Computed values

r2SCAN run on Ga₂GeN₄Zn (I4̄2m, No. 121) finished: bulk modulus = 192 GPa
r²SCAN's bands fitted to HSE06's (with spin-orbit coupling) run on Ag2BeGeO4 (I-4) finished: band gap of the bands used, in HSE06 with spin-orbit coupling = 2.16 eV
HSE06 run on MgTeO4 (Cmmm) finished: magnetic moment = 0.0 μB per atom
r2SCAN run on Mo₂NaSe₆V (P6₃/mcm, No. 193), temperature: 300 finished: lattice thermal conductivity along c at 300 K by the Boltzmann equation in r2SCAN = 0.47 W/(m K)
r²SCANh run on O₈Pd₃Sn (P2₁/c, No. 14) finished: computed band gap = 1.1 eV
PBEsol run on Al₂₀P₁₅Si₄ (Pmma, No. 51) finished: shear modulus = 34 GPa, Young's modulus = 90 GPa
r²SCAN+rVV10 run on Sr2HfTaO6 (P21/c) finished: density = 7.91 g/cm³, energy above competing phases = 60 meV/atom, cohesive energy = 7.02 eV/atom, states at Fermi level = 0.22 per eV per atom
r2SCAN run on Al₂N₄SiZn (Pmc2₁, No. 26), (0 1 0) surface (remark: may be polar) finished: surface energy = 2.7 J/m²
phonons at Γ and the response to a field (r²SCAN+rVV10) run on I₂Zr (R3̄m, No. 166), temperature: 600, bands: hse06, carriers: electrons, doping: 19 finished: static permittivity, as AMSET was given it = 11.4, polar phonon's effective energy = 28 meV
r2SCAN run on Al₂CaO₄ (Fd3̄m, No. 227) finished: volume = 11 Å³ per atom; vs lab value: Al2CaO4 (P21/c): volume = 12.73 Å³/atom (diffraction)
r2SCAN run on Lu3Pd8Sb4 (Fm-3m) finished: spin polarisation of the current, negative for the minority spin = 0.00 %, lowest plasma frequency of any direction = 2.64 eV, highest plasma frequency of any direction = 2.64 eV, resistivity times mean free path = 25.6 10⁻¹⁶ Ω m², resistivity times mean free path, along the best axis = 25.6 10⁻¹⁶ Ω m², resistivity times mean free path, along the worst axis = 25.6 10⁻¹⁶ Ω m²
r²SCAN+rVV10 run on Ba2RuC18H18Cl6 (P-1) finished: density = 2.72 g/cm³, energy above competing phases = 80 meV/atom, cohesive energy = 4.94 eV/atom
r2SCAN run on O₂Po (Pbca, No. 61) finished: magnetic moment = 0.0 μB per atom
Boltzmann equation in PET-MAD, on a structure that the potential relaxed and DFT didn't run on Ag3Sn2Ge3P6 (I-43m), temperature: 300 finished: mean lattice thermal conductivity at 300 K by the Boltzmann equation in a learned potential = 0.58 W/(m K), lattice thermal conductivity in its best direction at 300 K by the Boltzmann equation in a learned potential = 0.58 W/(m K), lattice thermal conductivity in its worst direction at 300 K by the Boltzmann equation in a learned potential = 0.58 W/(m K), ratio of the best direction's lattice thermal conductivity to the worst's at 300 K by the Boltzmann equation in a learned potential = 1.00, mean lattice thermal conductivity with one isotope of each element at 300 K by the Boltzmann equation in a learned potential = 0.58 W/(m K), mean width of the phonons, as a share of their frequency, at 300 K by the Boltzmann equation in a learned potential = 6.15 %
r2SCAN run on CaTa2N4 (C2/m), carriers: electrons, per-atom: 0.05 finished: superconducting temperature with 0.05 electrons per atom in r2SCAN = 2.0 K, superconducting temperature by anisotropic theory with 0.05 electrons per atom in r2SCAN = 2.7 K, electron-phonon coupling λ with 0.05 electrons per atom in r2SCAN = 0.46, logarithmic mean energy of the phonons that couple with 0.05 electrons per atom in r2SCAN = 26.3 meV
r²SCAN+rVV10 run on α-MnTe (P63/mmc), (10-11) surface (remark: may be polar) finished: surface energy = 0.7 J/m²
Boltzmann equation in PET-MAD, on a structure that the potential relaxed and DFT didn't run on MgCl2 (Fd-3m), temperature: 300, grain: 20 finished: mean lattice thermal conductivity at 300 K by the Boltzmann equation in a learned potential = 4.00 W/(m K), lattice thermal conductivity in its best direction at 300 K by the Boltzmann equation in a learned potential = 4.00 W/(m K), lattice thermal conductivity in its worst direction at 300 K by the Boltzmann equation in a learned potential = 4.00 W/(m K), ratio of the best direction's lattice thermal conductivity to the worst's at 300 K by the Boltzmann equation in a learned potential = 1.00, mean lattice thermal conductivity with one isotope of each element at 300 K by the Boltzmann equation in a learned potential = 4.06 W/(m K), mean width of the phonons, as a share of their frequency, at 300 K by the Boltzmann equation in a learned potential = 2.22 %
r2SCAN run on Cr₃Mg₁₆S₁₉ (R3̄m, No. 166) finished: formation energy = -1.5 eV per atom
r²SCAN+rVV10 run on Ho₂Te₃ (Fddd, No. 70) finished: formation energy = -1.7 eV per atom
r²SCAN+rVV10 run on K₁₂Pr₁₀S₂₀Se₃ (P2, No. 3) finished: density = 3.61 g/cm³, energy above competing phases = 7 meV/atom
r²SCAN+rVV10 run on BaMn₂OTe₂ (Imm2, No. 44) finished: largest atomic moment = 3.68 μB, magnetisation = 0.00 T, lead of parallel spins over the best other order = -126 meV per magnetic atom
r²SCAN+rVV10 run on Al5Se8 (R-3m) finished: volume = 21 Å³ per atom
r²SCAN+U+rVV10 run on vacancy-ordered double perovskite K2TiCl6 (Fm-3m) finished: bulk modulus = 21 GPa
r2SCAN run on ZrGe (Cmcm), spin-orbit: if heavy finished: logarithmic mean energy of the phonons that couple in r2SCAN, with any correction for spin-orbit coupling = 17.9 meV, product of λ and the phonons' mean square energy in r2SCAN, with any correction for spin-orbit coupling = 106 meV²